Calculated properties

According to DFT-r2SCAN, SnGe (R3m, rhombohedral) has a density of states within about 0.4 eV of the Fermi level of 0.132 states/eV per atom.
According to r2SCAN+rVV10, a two-dimensional structure of boron nitride (BN) (Fmm2, orthorhombic) (1-layer-thick film) has an ionization energy of 6.05 eV.
At the PBE+D3(BJ) level, a sheet of VF4 (P21/c) (1 layer) shows an ionization energy of 7.57 eV.
According to DFT-r2SCAN, the (001) surface of tetragonal LaC2 (I4/mmm) (6.5 Å film) has a work function of 3.93 eV.
According to PBE+D3(BJ), VHf₂S₆ (C2/m, monoclinic) has a mean spacing of the layers of 5.689 Å.
According to DFT (LDA), a sheet of MnP2GeSe6 (C2) (2 layers) has a magnetic moment of 0.50 μB per atom.
According to DFT-PBEsol, a neutral scandium antisite on the niobium site in NbScC₂ (R3̄m, rhombohedral) (simulation box of 28 atoms) has a mean outward shift of the defect site's first shell of neighbours of 0.052 Å and a largest shift of a host atom of 0.057 Å.
According to r2SCAN+rVV10, a (010)-oriented Cd₂MgTe₃ surface (Imm2, orthorhombic) (slab thickness = 13.7 Å) (remark: doubtful: it includes the strain energy of another functional's geometry) has a surface energy of 0.37 J/m².
At the DFT-PBE level, SnTiCa₂O₆ (I4/m, tetragonal) shows a computed band gap of 3.01 eV.
At the PBE+D3(BJ) level, Hg₂GeO₄ (Fddd, orthorhombic) (remark: doubtful) shows a lattice constant a of 6.668 Å, a lattice constant b of 10.80 Å and a lattice constant c of 11.68 Å. When it is measured, a = 6.603, b = 10.596, c = 11.485 Å (diffraction, on the paper's own axes).
At the DFT-PBE level, the (010) surface of CdZnTe2 (Cm) (6.6 Å film) shows an ionization energy of 5.22 eV.
According to PET-OMAD-S (machine-learned potential), a (112̄0)-oriented 15R-zinc sulphide surface (slab thickness = 3.8 Å) has a surface energy of 0.41 J/m².
According to PET-MAD-S 1.6 (machine-learned potential), Si₄Ge₂CSn (P3m1, trigonal) has an elastic constant C44 of 43.55 GPa, a highest zone-centre vibration of the computed cell of 618.8 cm⁻¹ and an energy of mixing from Si4Ge3Sn and Si4C3Sn in the P3m1 structure of 255.0 meV/atom.
At the DFT-PBEsol level, a (100)-oriented PdPtSi₂ surface (Pmn2₁, orthorhombic) (slab thickness = 5.3 Å) shows a density of states within about 0.4 eV of the Fermi level of 0.432 states/eV per atom.
At the DFT-PBE level, a phosphorus dopant on an oxygen site (site 3 of 3) in TiSi₂O₆ (C2, monoclinic) (16.7% P-doped) shows a net spin moment of the cell of 1 μB and a largest spin moment on one atom of 0.355 μB.
At the DFT-PBEsol level, a nitrogen dopant on an oxygen site (next to 1 Si and 2 Ti) in titanium orthosilicate (TiSiO₄) (Cmmm, orthorhombic) (1/16 substitution) shows a net spin moment of the cell of 0.995 μB and a largest spin moment on one atom of 0.387 μB.
At the DFT-PBEsol level, a (110)-oriented surface of aluminum nitride (AlN) (F4̄3m, cubic) (slab thickness = 4.7 Å) (remark: doubtful: it includes the strain energy of another functional's geometry) shows a surface energy of 2.48 J/m².
At the HSE06+D3(BJ) level, a neutral mercury antisite on the selenium site in HgCd₂SeTe₂ (P3m1, trigonal) (simulation box of 24 atoms) (remark: doubtful: the step to a band edge, which was taken from another method's bands, may not hold here) shows a computed gap between filled and empty levels of 0.000 eV.
According to DFT-r2SCAN, the (100) surface of LaGeSn (I-4m2) (4.3 Å film) has a work function of 3.51 eV.
According to RPBE, a film, in (101̄0) orientation, of AlSc₂N₃ (t_film ≈ 8 Å, surface ∥ parent {211}_cubic) has an ionization energy of 3.76 eV.
According to HSE06@PBE, a (112̄0)-oriented Al₃GaN₄ surface (P3m1, trigonal) (slab thickness = 6.3 Å) has a computed smallest direct gap of 3.679 eV. Experiment gives Al0.75Ga0.25N (alloy, wurtzite, P63mc) a band gap of 5.25 eV (film, 300 K, deep-UV photoluminescence).
According to SevenNet-0 (machine-learned potential), ZnMgGe₂O₆ (R3, rhombohedral) has an elastic constant C44 of 43.11 GPa, a Poisson's ratio (Hill average) of 0.323, a longitudinal speed of sound in a polycrystal of 6.843 km/s, a transverse speed of sound in a polycrystal of 3.501 km/s and an elastic Debye temperature of 538.0 K.
At the DFT-PBEsol level, a (110)-oriented BNbO₄ surface (I4₁/amd, tetragonal) (slab thickness = 4.4 Å) shows an ionization energy of 7.84 eV.
According to DFT-HSE06, a (110)-oriented InScN₂ surface (P4/mmm, tetragonal) (slab thickness = 4.5 Å) has a computed band gap of 0.82 eV.
At the DFT-PBEsol level, TaZr₂C₃ (Immm, orthorhombic) shows a volume of 12.1 Å³ per atom.
According to DFT-PBEsol, a neutral germanium antisite on the magnesium site in Ga₂MgGeN₄ (I4̄, tetragonal) (simulation box of 32 atoms) has a mean outward shift of the defect site's first shell of neighbours of 0.053 Å and a largest shift of a host atom of 0.053 Å.
According to DFT-PBEsol, a film, in (110) orientation, of iron rhodium (FeRh) (thickness ~11 Å, In replacing the outermost Fe atoms) has a density of states within about 0.2 eV of the Fermi level of 0.689 states/eV per atom, a spin polarisation near the Fermi level of -44.73 % and a largest spin moment on one atom of 3.233 μB.
At the DFT-PBEsol level, the (100) surface of CaMn2Ge2 (I4/mmm) (7.9 Å film) shows a surface energy of 1.62 J/m².
At the DFT-HSE06 level, a two-dimensional structure of TiHfS₄ (P2/m, monoclinic) (1-layer-thick film) shows a computed smallest direct gap of 1.153 eV.
According to DFT-PBEsol, a neutral silicon-site vacancy in C54 titanium disilicide (Fddd, orthorhombic) (36-atom cell, Ti-rich growth conditions) has a formation energy of 1.83 eV.
At the r2SCAN+D3(BJ) level, SnMo₂WTe₈ (Pm, monoclinic) shows a lattice constant a of 6.271 Å, a lattice constant b of 3.540 Å and a lattice constant c of 14.50 Å.
According to DFT-PBEsol, a (001)-oriented beta-cobalt surface (slab thickness = 10.4 Å) has a work function of 4.80 eV. Experimentally, Co (fcc, Fm-3m) has a work function of 5 eV.